## CaRh2GaGe [I4mm, tetragonal]
DFT-r2SCAN results
electric field gradient V_zz at Ga: 2.40 ×10²¹ V/m²
asymmetry parameter of the electric field gradient at Ga: 0.00
magnitude of C_Q(Ga): 9.94 MHz
highest NQR transition frequency for Ga: 4.97 MHz
electric field gradient V_zz at Ge: 3.66 ×10²¹ V/m²
asymmetry parameter of the electric field gradient at Ge: 0.00

## Rb2Mg3S4 [Ibam, orthorhombic]
r²SCAN+rVV10 results
formation energy per atom: -1.6 eV/atom

## C14H8Br2S2 [C2/c, monoclinic]
r²SCAN+rVV10 results
effective electron mass at 7° to the c direction: 0.72 m₀
effective mass of conduction electrons along a direction inclined 7° to the reciprocal lattice vector a*: 1.5 m₀
effective electron mass in the b direction: 1.8 m₀

## CuTi3V2(PO4)6 [P1, triclinic]
r²SCAN+U results
mean atoms-in-molecules (AIM) basin volume for Cu: 8.7 Å3
mean atoms-in-molecules (AIM) basin volume for Ti: 6.8 Å3
mean atoms-in-molecules (AIM) basin volume for V: 11.6 Å3
mean atoms-in-molecules (AIM) basin volume for P: 2.8 Å3
mean atoms-in-molecules (AIM) basin volume for O: 15.1 Å3

## Ca2Ir3As4 [Fmmm, orthorhombic]
DFT-r2SCAN results
absorptive part ε_2 of the interband dielectric function averaged from 800 to 2500 nm: 11

## Fr2AmCl8 [C2/m]
r²SCAN+rVV10 shifted to the HSE06 gap results
refractive index n at 31° from [010] (λ = 589 nm): 1.85
589 nm refractive index for polarization 32° off the c-axis: 1.87
n (λ = 589 nm, E at 34° to a): 2.29

## EuI2 [P21/c, monoclinic]
r²SCAN+rVV10 results
formation energy per atom: -1.9 eV/atom
measured: formation enthalpy -574.6 kJ/mol (298 K, Knudsen effusion)

## Nb6CoAl [Pm-3, cubic]
DFT-r2SCAN results
Nb–Nb nearest-neighbor distance: 2.50 Å
nearest-neighbour Nb–Co distance: 2.85 Å
nearest-neighbour Nb–Al distance: 2.88 Å